First-principles data

DD-r²SCANH run on potassium lutetium sulfide (KLuS2) (space group R-3m), on the lattice of KInS2 finished: computed band gap = 3.82 eV [experiment: KLuS2 (R-3m): optical gap 4.03 eV (at room temperature, by photoluminescence excitation, on Eu-doped single-crystalline platelets)]
HSE06 run on Li2Sc2STe3 (space group C2) (remark: doubtful: it includes the strain energy of another functional's geometry) finished: energy of formation = -1.33 eV per atom
PBEsol run on CdZnS2 (space group R3m) (remark: doubtful) finished: static permittivity = 9.7
r²SCAN+SOC run on strontium copper phosphide (SrCu4P2) (space group R-3m) finished: energy of formation = -0.47 eV per atom
r²SCAN+SOC run on niobium titanium silicide (NbTiSi4) (space group C2/m) finished: density of states within about 0.2 eV of the Fermi level = 0.439 states/eV per atom
PET-OMat-S (machine-learned potential) run on zinc-blende ZnTe, +0.5% uniaxial strain along [111] finished: mean lattice thermal conductivity at 300 K = 13.38 W/(m K), lattice thermal conductivity across the c axis at 300 K = 13.32 W/(m K), lattice thermal conductivity along the c axis at 300 K = 13.51 W/(m K), mean lattice thermal conductivity at 300 K with a single isotope of each element = 13.78 W/(m K) [experiment: unstrained ZnTe (F-43m): thermal conductivity 0.18 W/(cm K) (300 K, lattice part)]
BLYP run on Ti4Cr intermetallic (space group I4/m) finished: density of states within about 0.2 eV of the Fermi level = 1.458 states/eV per atom
PBEsol run on Be2Zn3Se4Te (space group R3m) (remark: without LO-TO splitting) finished: top optical phonon = 541 cm⁻¹
HSE06 run on MgNiCuZn intermetallic (space group F-43m) finished: energy of formation = -0.15 eV per atom
GW (G0W0@HSE06) run on ordered Al0.75Ga0.25N (space group P6_3mc) finished: computed band gap = 5.60 eV [experiment: Al0.75Ga0.25N (alloy, wurtzite, P63mc): band gap 5.25 eV (film, 300 K, deep-UV photoluminescence)]
SCAN run on RhZn2In intermetallic (space group I-4m2) finished: energy of formation = -0.27 eV per atom
r2SCAN run on cadmium molybdenum nitride (CdMoN2) (space group P6_3/mmc) (remark: without LO-TO splitting) finished: top optical phonon = 674 cm⁻¹